Calculated properties

HSE06 predicts that a (11-20) slab of indium manganese vanadium fluoride (InMnVF6) (space group No. 149) (5.5 Å thick film) has a total magnetic moment per atom of 0.78 Bohr magnetons per atom.
r²SCAN predicts that a (001) slab of Pt-Ni compound Pt8Ni (space group No. 139) (3.9 Å thick film) has a total magnetic moment per atom of 0.32 Bohr magnetons per atom.
PBEsol+SOC predicts that the Fe-Co-Ni compound FeCo2Ni5 (space group No. 65) has a total magnetic moment per atom of 1.13 Bohr magnetons per atom.
GGA-PBEsol predicts that a (110) slab of Hf-V-Zn compound Hf2VZn (space group No. 123) (6.9 Å thick film) (remark: doubtful) has a total magnetic moment per atom of 0.24 Bohr magnetons per atom.
r²SCAN predicts that the Nb-V-Ir compound Nb2VIr5 (space group No. 38) has a total magnetic moment per atom of 0.25 Bohr magnetons per atom.
r²SCAN gives RhCoNiAl3 (space group P4mm) a total magnetic moment per atom of 0.13 Bohr magnetons per atom.
HSE06 gives the Co-Ni-Pt-Cu compound Co2NiPtCu6 (space group No. 6) (remark: doubtful: the cell isn't fully relaxed) a total magnetic moment per atom of 0.53 Bohr magnetons per atom.
HSE06 gives the (10-10) surface of Y2FeCo3 (space group P63/mmc) (13.2 Å film) (remark: doubtful: the cells may be in different spin or electronic states, so their differences needn't come from the stated change) a total magnetic moment per atom of 1.03 Bohr magnetons per atom.
optB88-vdW gives CoPt3 (space group Pm-3m) a total magnetic moment per atom of 0.70 Bohr magnetons per atom. As measured, it has a saturation moment per atom of 0.7 μB.
LDA (VWN) predicts that potassium rubidium rhenium bromide (KRbReBr6) (space group No. 216) (remark: not the ground state) has a total magnetic moment per atom of 0.33 Bohr magnetons per atom.
GGA-PBEsol predicts that a (100) slab of Nb-Co compound NbCo5 (space group No. 65) (5.3 Å thick film) has a total magnetic moment per atom of 1.00 Bohr magnetons per atom.
LDA gives a (0001) slab of uranium sesquinitride (space group No. 164) (11.3 Å thick film) a total magnetic moment per atom of 0.58 Bohr magnetons per atom.
PBEsol+SOC predicts that Cl2O2Os (space group No. 139) has a total magnetic moment per atom of 0.01 Bohr magnetons per atom.
HSE12s predicts that Cr4SnS8 (space group F-43m) has a total magnetic moment per atom of 0.92 Bohr magnetons per atom.
LDA+U predicts that a (010) slab of gadolinium ruthenium boride (GdRu2B2) (space group No. 70) (8.9 Å thick film) has a total magnetic moment per atom of 1.42 Bohr magnetons per atom.
r²SCAN+rVV10 gives a two-dimensional (2D) nanosheet of molybdenum tin sulfide (MoSn4S10) (space group No. 12) (2-layer) a total magnetic moment per atom of 0.13 Bohr magnetons per atom.